When LiNCO (space group R-3) is calculated with DFT-PBEsol, the computed minimum direct energy gap is 4.948 eV.
When La4Mg3Ga (space group R-3m) is calculated with PET-OMAD-S (machine-learned potential) (remark: without LO-TO splitting), the highest optical phonon frequency at Γ is 200 1/cm.
We ran DFT-PBEsol on V4Rh4Zn3In (space group I4mm) and found that its formation energy per atom is -0.31 eV per atom.
We ran HSE06+D3(BJ) on Bi8Te3S9 (space group Pm) and found that its formation energy per atom is -0.43 eV per atom.
When ordered Cs0.5Rb0.5NaS (space group P4mm) is calculated with hybrid DFT (HSE06), the mean atomic volume is 29.3 Å^3/atom.
When Zn3Al2S5Se (space group R3) (-1% biaxial strain in the (0001) plane) is calculated with EV93, the average electronic part of the relative permittivity is 5.053, the mean long-wavelength refractive index is 2.248 and the double refraction (ne − no) is 0.025.
We ran DFT (LDA) on ScZrSi2As2 (space group P4mm) and found that its density of states within about 0.4 eV of the Fermi energy is 0.529 states/eV per atom.
When LiScNiGe (space group F-43m) is calculated with mBEEF, the mean atomic volume is 13.6 Å^3/atom.
When antiperovskite Sr3SnO (+2.4% biaxial strain in the (001) plane) is calculated with r2SCAN+SOC, the mean atomic volume is 28.2 Å^3/atom.
When FeNi2S4 (space group C2/m) (on the lattice of FeNi2Se4) is calculated with WC, the magnetic moment per atom is 0.29 μ_B/atom.
When Ba2GaNbO6 (space group Fm-3m) (+3% biaxial strain in the (111) plane, other dimensions held) is calculated with r2SCAN+D3(BJ)-ATM, the energy relative to the unstrained structure is 28.65 meV atom⁻¹ and the mean in-plane stress σ∥ (positive = tensile) is 10.94 GPa.
When FeO2 (space group P42/mnm) is calculated with DFT-PBEsol (remark: not the ground state; doubtful), the mean atomic volume is 8.5 Å^3/atom. Experimentally, FeO2 (P1) has a volume of 14.21 Å³/atom (diffraction).
We ran HISS on InMnVBr6 (space group P312) and found that its density of states within about 0.2 eV of the Fermi energy is 0.020 states/eV per atom, its degree of spin polarisation around EF is -46.54 % and its maximum local spin moment is 4.670 μ_B.
When Cu2ZrSeS2 (space group Cm) is calculated with PET-OMAD-S+D3(BJ) (machine-learned potential), the mean atomic volume is 17.8 Å^3/atom.
When RhNi2Co3 (space group P4/mmm) is calculated with hybrid DFT (HSE06) (remark: doubtful: it relaxed to a cell whose proportions differ from the given one's by over 8%), the formation energy per atom is -0.18 eV per atom.
When SrCdZn (space group P4/nmm) is calculated with DFT-PBEsol, the bulk modulus is 36 GPa.